| crystal | symmetry | system | measured | method | remark | result |
|---|---|---|---|---|---|---|
| IrAg | Cmmm, no. 65 | - | - | DFT (PBEsol) | - | density of states within about 0.2 eV of the Fermi level 1.101 states/eV per atom; mean Fermi velocity 3.807 10⁵ m/s |
| Mg$_2$CdCaS$_4$ | Cm, no. 8 | - | - | PET-MAD-S 1.6 (machine-learned potential) | - | lowest optical phonon at the zone centre (negative if imaginary) 57.98 cm⁻¹ |
| Co$_2$TiAl$_4$ | Cm, no. 8 | - | - | r2SCAN meta-GGA | - | shortest distance from Co to its first shell of neighbours 2.441 Å; longest distance from Co to its first shell of neighbours 3.132 Å |
| ordered W$_{0.5}$Mo$_{0.5}$S$_2$ | - | 2D form, uniaxial strain ε$_{yy}$ = +0.75%, y in-plane and ⊥ shortest lattice vector | - | HSE06@PBE | - | calculated band gap 2.4 eV |
| ε-Ti$_2$N | - | -2.4% (001) biaxial strain | - | MACE-MPA-0 (machine-learned potential) | - | energy relative to the unstrained cell 18.49 meV/atom; mean in-plane stress, positive in tension -10.51 GPa |
| LiTaO3 | Cmcm | - | LiTaO3 (R3c): volume 10.57 Å³/atom (293 K, diffraction) | SevenNet-l3i5 (machine-learned potential) | - | volume 15 Å³ per atom |
| La2LuAlO6 | R-3 | - | - | DFT (PBEsol) | doubtful: it includes the strain energy of another functional's geometry | formation energy -3.5 eV per atom |
| ordered Ge$_{0.5}$Si$_{2.5}$N$_4$ | Pm, no. 6 | -2.4% (001) biaxial strain | - | vdW-DF-cx | - | hole mass (harmonic mean over directions) 1.198 m_e |
| ordered SrHf$_{0.5}$Ti$_{0.5}$O$_3$ | Pmm2, no. 25 | -1.5% (010) biaxial strain | - | DFT (PBEsol) | - | volume 13 Å³ per atom |
| SrAl$_2$PbO$_6$ | P4/mmm, no. 123 | - | - | r2SCAN meta-GGA | - | lattice constant a 3.788 Å; lattice constant c 7.479 Å; density 6.882 g/cm³; mean distance to the nearest neighbour 2.034 Å; shortest distance from Pb to its first shell of neighbours 2.609 Å; longest distance from Pb to its first shell of neighbours 2.679 Å |
| Te$_3$O$_4$ | Pmmm, no. 47 | 8 GPa | - | HSE03 | - | calculated band gap 0.4 eV |
| Li$_2$NbBiO$_6$ | R$\bar{3}$, no. 148 | -3% biaxial strain in (11$\bar{2}$0), no Poisson relaxation | - | DFT (PBEsol) | - | energy relative to the unstrained cell 21.09 meV/atom; mean in-plane stress, positive in tension -10.73 GPa |
| 24R-SiC | R3m | -0.75% biaxial strain in the (0001) plane | - | DFT (PBEsol) | - | strain normal to the (0001) plane 0.161 % |
| ordered Sc$_{0.5}$Ga$_{0.5}$N | R$\bar{3}$m, no. 166 | -1.5% strain applied along the [11$\bar{2}$0] axis | - | DFT (PBEsol) | - | hole mass (harmonic mean over directions) 0.649 m_e; energy relative to the unstrained cell 2.314 meV/atom; uniaxial stress, positive in tension -4.817 GPa |
| ZnIn$_2$Se$_4$ | I$\bar{4}$, no. 82 | - | - | DFT (PBE) | - | bulk modulus 29 GPa |
| ordered AlSb$_{0.2}$As$_{0.8}$ | R3m, no. 160 | - | - | MACE-MPA-0 (machine-learned potential) | - | formation energy -0.4 eV per atom |